Computed values

compound, symmetry, system, experiment, functional, remark, result
tetragonal AgAu, P4/mmm, "SL with (m, n) = (1, 1)", "Au0.5Ag0.5 (alloy, Fm-3m): plasma energy = 9.02 eV (film, Drude term of a Drude plus two-critical-point model)", DFT (LDA), -, "density of states within about 0.4 eV of the Fermi level 0.245 states/eV per atom; Drude plasma energy (mean over directions) 8.342 eV; Drude plasma energy (in the basal plane) 8.343 eV; Drude plasma energy (along c) 8.339 eV; resistivity times mean free path, ρλ (mean over directions) 9.384 10⁻¹⁶ Ω m²; resistivity times mean free path, ρλ (in the basal plane) 9.151 10⁻¹⁶ Ω m²"
hexagonal Mn3Fe3Sn2, P-6m2, -, -, DFT (LDA), -, calculated band gap 0.00 eV
ZrSeTe, -, "sheet, bilayer, one layer rotated by 180°, Te directly above Zr", -, PBE+D3(BJ), -, binding energy of the two layers 0.419 J/m²
WMoSe2S2, P3m1, 2 + 2 superlattice, -, DFT-PBE, doubtful: it includes the strain energy of another functional's geometry, formation energy -0.71 eV/atom
CdCl2, -, "sheet, two layers, turned 180°, Cl over Cl", -, PBE+D3(BJ), -, binding energy of the two layers 0.120 J/m²
rhombohedral MoTeSe, R3m, -, -, DFT (LDA), -, volume 22.0 Å³/atom
BiSbSeTe2, -, sheet, -, PBE+D3, doubtful, ionization energy 5.09 eV
trigonal Pt4S3Se4Te, P3m1, -, -, vdW-DF, -, density of states within about 0.4 eV of the Fermi level 0.561 states/eV per atom
WSSe, -, "sheet, 2L, θ = 0°, S-over-hollow registry", -, PBE+D3(BJ), -, lattice constant a 3.218 Å; mean distance to the nearest neighbour 2.454 Å; height between the outermost atoms 9.524 Å; spacing of the two layers' centres 6.261 Å
Sb2SeTe2, -, "sheet, two layers, turned 180°, Se over Te", -, PBE+D3, doubtful, ionization energy 4.20 eV
tetragonal Pt2NiPdSi2, P-4m2, "SL with (m, n) = (2, 2)", -, MACE-MPA-0 (machine-learned potential), -, formation energy -0.64 eV/atom
TiNiGe half-Heusler, -, -, -, RPBE, -, hole mass (harmonic mean over directions) 0.864 m_e
trigonal Ti2NbVCr2N6, P-3m1, "SL with (m, n) = (2, 2)", -, DFT (LDA), -, volume 8.9 Å³/atom
indium(III) telluride, -, "sheet, parallel-stacked bilayer, Te on top of Te", -, PBE+D3(BJ), -, lattice constant a 4.194 Å; mean distance to the nearest neighbour 2.923 Å; height between the outermost atoms 17.84 Å; spacing of the two layers' centres 10.80 Å
CdPbHg2Se4, P3m1, 1 + 1 superlattice, -, DFT-PBEsol, doubtful: the gap is so narrow that the bands may be inverted, mean electron effective mass 0.08 m_e
tetragonal ordered Hf0.75Ti0.25, P4/mmm, -, -, RPBE, doubtful: it includes the strain energy of another functional's geometry, formation energy 0.10 eV/atom
tetragonal SrCaCo2O4, P4/mmm, "SL with (m, n) = (1, 1)", -, WC, -, density of states within about 0.4 eV of the Fermi level 0.652 states/eV per atom; spin polarisation near the Fermi level -73.83 %; largest spin moment on one atom 1.752 μB
CuAu-I ordered In0.5Ga0.5As, -, -, -, MACE-MPA-0 (machine-learned potential), -, volume 26.8 Å³/atom
monoclinic Ta2MoWCN, P2/m, "SL with (m, n) = (2, 2)", -, DFT-PBEsol, -, calculated band gap 0.00 eV
ordered In0.5Ga0.5S, -, "sheet, double layer, 180° relative rotation, S facing a hollow of the other layer", -, LAK, doubtful, electron affinity 4.53 eV
3R-molybdenum diselenide, -, -, "MoSe2 (R3m): optical gap = 1.54 eV (nanostructure, 1 layer, photoluminescence)", GW (G₀W₀@PBE), -, calculated band gap 1.03 eV
tin disulfide, -, "sheet, bilayer, 180° twist, S on top of S", -, DFT-r2SCAN, -, ionization energy 7.05 eV
monoclinic HfZrNb2S8, P2/m, -, -, PBE+D3(BJ), -, density of states within about 0.4 eV of the Fermi level 0.386 states/eV per atom
tetragonal ordered Rb0.5K0.5Cl, P4/mmm, "SL with (m, n) = (3, 3)", "Rb0.5K0.5Cl (alloy, rock salt, Fm-3m): density = 2.434 g/cm³ (300 K, X-ray density)", DFT-PBE, -, density 2.719 g/cm³; mean distance to the nearest neighbour 3.377 Å; lattice constant a 3.906 Å; lattice constant c 23.48 Å; mean distance from K to its 8 nearest neighbours 3.352 Å; mean distance from Rb to its 8 nearest neighbours 3.418 Å